First-principles data

B3 magnesium selenide; DFT-r2SCAN (remark: without LO-TO splitting); highest phonon wavenumber at q = 0 (without LO–TO splitting): 274 1/cm
monoclinic Tm2Te4O11 (C2/c); r²SCANh (remark: without LO-TO splitting); highest phonon wavenumber at q = 0 (without LO–TO splitting): 812 1/cm
orthorhombic SrNb6O16 (Amm2); r²SCANh (remark: without LO-TO splitting); highest phonon wavenumber at q = 0 (without LO–TO splitting): 892 1/cm
cubic ordered Mg0.75Zn0.25Se (P-43m); r²SCANh (remark: without LO-TO splitting); highest phonon wavenumber at q = 0 (without LO–TO splitting): 312 1/cm
α-quartz-type gallium(III) arsenate (P3121); r²SCANh (remark: without LO-TO splitting); highest phonon wavenumber at q = 0 (without LO–TO splitting): 983 1/cm
3R-silver gallate; r²SCANh (remark: without LO-TO splitting); highest phonon wavenumber at q = 0 (without LO–TO splitting): 685 1/cm; vs expt.: highest zone-centre phonon 674 cm⁻¹ (3-layer polytype, powder, Raman)
triclinic Zn3ScMo2O8 (P-1); r²SCAN+U (remark: without LO-TO splitting); highest phonon wavenumber at q = 0 (without LO–TO splitting): 656 1/cm
Fe9Ti7O24 (P1); r²SCAN+U (remark: without LO-TO splitting); highest phonon wavenumber at q = 0 (without LO–TO splitting): 719 1/cm
rhombohedral sodium metaniobate (R-3c); B3LYP (remark: without LO-TO splitting); highest phonon wavenumber at q = 0 (without LO–TO splitting): 918 1/cm
tetragonal Cu2AlBSe4 (I-4); r²SCANh (remark: without LO-TO splitting); highest phonon wavenumber at q = 0 (without LO–TO splitting): 555 1/cm
thortveitite-type indium pyrosilicate; DFT-r2SCAN (remark: without LO-TO splitting); highest phonon wavenumber at q = 0 (without LO–TO splitting): 1152 1/cm; vs expt.: highest zone-centre phonon 1175 cm⁻¹ (infrared spectroscopy)
tetragonal Al2SnTe (I-42d); HSEsol (remark: without LO-TO splitting); highest phonon wavenumber at q = 0 (without LO–TO splitting): 350 1/cm
triclinic Ca5Ge3O11 (P-1); r²SCANh (remark: without LO-TO splitting); highest phonon wavenumber at q = 0 (without LO–TO splitting): 837 1/cm
ZnInGaO4 (R3m); r²SCANh (remark: without LO-TO splitting); highest phonon wavenumber at q = 0 (without LO–TO splitting): 662 1/cm
CaHf4N6 (Cmcm); PBE0 (remark: without LO-TO splitting); highest phonon wavenumber at q = 0 (without LO–TO splitting): 870 1/cm
orthorhombic calcium titanium trioxide; PBE0 (remark: without LO-TO splitting); highest phonon wavenumber at q = 0 (without LO–TO splitting): 835 1/cm
Cu2CoSiO5 (C2/m); r²SCAN+U (remark: without LO-TO splitting); highest phonon wavenumber at q = 0 (without LO–TO splitting): 964 1/cm
triclinic CrVMoO7 (P-1); r²SCAN+U (remark: without LO-TO splitting); highest phonon wavenumber at q = 0 (without LO–TO splitting): 1002 1/cm; vs expt.: highest zone-centre phonon 982 cm⁻¹ (powder, FT-Raman spectroscopy)
dolomite-type BaTi(BO3)2 (R-3); r²SCANh (remark: without LO-TO splitting); highest phonon wavenumber at q = 0 (without LO–TO splitting): 1249 1/cm
monoclinic SrVO2(PO4) (P21/c); DFT-r2SCAN (remark: without LO-TO splitting); highest phonon wavenumber at q = 0 (without LO–TO splitting): 1143 1/cm
Sr3La4O9 (Cc); DFT-HSE06 (remark: without LO-TO splitting); highest phonon wavenumber at q = 0 (without LO–TO splitting): 522 1/cm
rhombohedral aluminium monosulfide (R3m); DFT-r2SCAN (remark: without LO-TO splitting); highest phonon wavenumber at q = 0 (without LO–TO splitting): 500 1/cm
K2Sr(SO4)2 (R-3m); DFT-r2SCAN (remark: without LO-TO splitting); highest phonon wavenumber at q = 0 (without LO–TO splitting): 1158 1/cm
orthorhombic ZnAl2GeN4 (Pmn21); DFT-r2SCAN (remark: without LO-TO splitting); highest phonon wavenumber at q = 0 (without LO–TO splitting): 787 1/cm
orthorhombic Mg2HgS3 (Fdd2); r²SCAN+rVV10 (remark: without LO-TO splitting); highest phonon wavenumber at q = 0 (without LO–TO splitting): 385 1/cm
monoclinic Bi2MgMnO6 (C2/c); r²SCAN+U (remark: without LO-TO splitting); highest phonon wavenumber at q = 0 (without LO–TO splitting): 667 1/cm
triclinic Li8Fe4O11 (P1); r²SCAN+U+rVV10 (remark: without LO-TO splitting); highest phonon wavenumber at q = 0 (without LO–TO splitting): 678 1/cm
takedaite (tricalcium borate); DFT-r2SCAN (remark: without LO-TO splitting); highest phonon wavenumber at q = 0 (without LO–TO splitting): 1275 1/cm
triclinic iron(II) diphosphate (P-1); r²SCAN+U (remark: without LO-TO splitting); highest phonon wavenumber at q = 0 (without LO–TO splitting): 1114 1/cm
monoclinic Al7BN8 (Cm); DFT-r2SCAN (remark: without LO-TO splitting); highest phonon wavenumber at q = 0 (without LO–TO splitting): 823 1/cm
BiScO3 (C2/c); r²SCANh (remark: without LO-TO splitting); highest phonon wavenumber at q = 0 (without LO–TO splitting): 672 1/cm
orthorhombic lanthanum dysprosium oxide (Pnma); r²SCAN+rVV10 (remark: without LO-TO splitting); highest phonon wavenumber at q = 0 (without LO–TO splitting): 624 1/cm